Benchmark for K3NO3 (I4cm)

Lattice constant c. Calculations give 10.37 Å with r²SCAN. Measurements give 10.463 Å (diffraction).

Volume. Calculations give 18.97 Å³/atom with r²SCAN and 20.16 Å³/atom with GGA-PBE. Measurements give 19.74 Å³/atom (diffraction).

Lattice constant a. Calculations give 7.157 Å with r²SCAN. In the lab it is 7.269 Å (diffraction).